Simulation summary

the sodium gallium selenide NaGaSe2 in Pna21, No. 33 was studied in PBE, where its average volume per atom equals 28 Å³/atom.

Within r²SCAN+U, FeLi3O5Si in P1, No. 1 is found to have a formation enthalpy of -2.4 eV per atom.

Within r²SCAN+U, lithium manganese dioxide in I-42d, No. 122 is found to have a formation enthalpy of -2.0 eV per atom. When LiMnO2 (Pmmn) is measured, the formation enthalpy is -839.4 kJ/mol, or -2.175 eV/atom (powder, 300 K).

the francium rubidium aluminum fluoride FrRbAl2F8 in P4/mmm, No. 123 was studied in r2SCAN, where its magnetic moment per atom equals 0.0 μ_B/atom.

Within r2SCAN, Rh4Ir in P-3m1 is found to have a shear modulus μ of 151 GPa and an elastic modulus (E) of 388 GPa.

NaPd2Zn3 in P6/mmm was studied in r2SCAN, where its compression modulus equals 84 GPa.

Within r²SCAN+rVV10, CoS2 in P-3m1 is found to have a mass per unit volume of 4.57 g/cm^3, a cohesion energy of 4.08 eV per atom and a density of states at the Fermi level of 0.72 per eV per atom. In experiments on CoS2 (Pa-3), the density is 4.8213 g/cm³ (300 K).

CoGeNiO4 in Imma, No. 74 was studied in r²SCAN+U (remark: the magnetic order is undecided), where its magnetic moment per atom equals 0.0 μ_B/atom.

Within r2SCAN, the niobium fluoride Nb3F14 in C2/m, No. 12 is found to have a calculated lowest direct bandgap of 1.19 eV.

GaPO4 in I-4 was studied in DD-r²SCANH with spin-orbit coupling, where its calculated VBM–CBM gap equals 9.6 eV. Measurements on GaPO4 (P3121) find a band gap of 7.1 eV.

FeCrO3 in C2/m was studied in r²SCAN+U, where its formation enthalpy equals -2.0 eV per atom.

Within r2SCAN, iron(III) vanadate in F-43m, No. 216 is found to have a formation enthalpy of -2.1 eV per atom. When FeVO4 (P-1) is measured, the formation enthalpy is -277.72 kcal/mol (298 K).

Within PBE, Sc5NiSi3 in P63/mcm is found to have a magnetic moment per atom of 0.0 μ_B/atom.

Li2MgSnSe4 in Pc was studied in G0W0@r²SCAN (with r²SCAN's spin-orbit coupling added), where its calculated minimum direct band gap (G0W0+SOC) equals 3.47 eV and its lowest direct bandgap relative to the fundamental bandgap (one-shot GW with spin-orbit interaction) equals 0.00 eV.

Within r²SCAN+rVV10, the lanthanum bismuth telluride LaBiTe3 in R3m, No. 160 is found to have an average volume per atom of 37 Å³/atom.

Within r2SCAN, the samarium manganese iron boride Sm4Mn2FeB6 in R-3m, No. 166 (remark: 4f moments left out) is found to have a site magnetic moment (max.) of 3.29 Bohr magnetons, a magnetization of 0.00 T, an unsigned degree of spin polarisation at EF of 0.0 % and a ferromagnetic stabilization energy relative to the lowest competing magnetic order of -26.4 meV per magnetic atom.

Within PBE, chromic fluoride in P63/mmc, No. 194 is found to have a calculated lowest direct bandgap of 2.19 eV.

the potassium ruthenium oxide KRuO3 in R-3, No. 148 was studied in PBE with spin-orbit coupling, self-consistent, where its MAE per unit volume K (SCF, PBE) equals 6.42 MJ/m³ and its anisotropy energy per magnetic atom calculated self-consistently with PBE equals 2.872 meV.

cesium beryllium borate fluoride in R32, No. 155 was studied in HSE06, where its calculated VBM–CBM gap equals 7.7 eV. Measurements on it find an optical gap of 8.23 eV (UV absorption edge).

Within r²SCANh, the cesium actinium tin oxide CsAcSnO4 in I4mm, No. 107 is found to have a magnetic moment per atom of 0.0 μ_B/atom.

CsCl-type LuMg was studied in r2SCAN, where its calculated VBM–CBM gap equals 0.0 eV.

the titanium nickel arsenide TiNi4As2 in P42/mnm, No. 136 was studied in r2SCAN, where its mass per unit volume equals 8.12 g/cm^3, its energy relative to competing phases equals 35 meV per atom, its cohesion energy equals 4.58 eV per atom and its density of states at the Fermi level equals 0.70 per eV per atom.

Within PBE, the cesium manganese iron sulfide CsMnFeS3 in C2221, No. 20 is found to have an average volume per atom of 27 Å³/atom.

ThMgSn intermetallic in I4/mmm, No. 139 was studied in r2SCAN, where its compression modulus equals 72 GPa.

Mn2CoPd4 intermetallic in P2/m, No. 10 was studied in r2SCAN, where its mass per unit volume equals 9.83 g/cm^3, its energy relative to competing phases equals 82 meV per atom, its cohesion energy equals 4.25 eV per atom and its density of states at the Fermi level equals 0.45 per eV per atom.

lithium trifluoroberyllate in R-3c, No. 167 was studied in PBE0, where its calculated lowest direct bandgap equals 11.17 eV, its mass per unit volume equals 2.52 g/cm^3 and its energy relative to competing phases equals 104 meV per atom.

Within r2SCAN, Ti3SnH2 in P42/mmc is found to have a calculated VBM–CBM gap of 0.0 eV.

the thorium scandium antimonide ThScSb in P4/nmm, No. 129 was studied in r²SCAN+rVV10 (remark: the magnetic order is undecided), where its site magnetic moment (max.) equals 0.28 Bohr magnetons, its magnetization equals 0.05 T, its unsigned degree of spin polarisation at EF equals 31 % and its ferromagnetic stabilization energy relative to the lowest competing magnetic order equals 2 meV per magnetic atom.

La2Ni3Pb2 intermetallic in R-3m, No. 166 was studied in r2SCAN, where its magnetic moment per atom equals 0.0 μ_B/atom.

manganese monosulfide in P4/nmm, No. 129 was studied in r²SCAN+rVV10, where its average volume per atom equals 20 Å³/atom. In the lab, MnS (F-43m) shows a volume of 21.95 Å³/atom (diffraction).

the calcium magnesium iridium germanide CaMg2Ir4Ge2 in I4/mmm, No. 139 was studied in r2SCAN, where its formation enthalpy equals -0.5 eV per atom.

GeH6Rb2 in Fm-3m, No. 225 was studied in r2SCAN, where its mass per unit volume equals 3.01 g/cm^3 and its cohesion energy equals 2.25 eV per atom.